Computed values

Q: What does HISS give for CuS (Fm-3m)?
A: The mean atomic volume is 14.3 Å³ per atom.
Measurements on CuS (P63/mmc) find a volume of 17.04 Å³/atom (diffraction).

Q: What does PET-OMAD-S+D3(BJ) (machine-learned potential) give for CdTe ((110) plane strained biaxially by +1%)?
A: The mean atomic volume is 33.3 Å³ per atom.
In the lab, unstrained CdTe (F-43m) shows a volume of 34.01 Å³/atom (diffraction).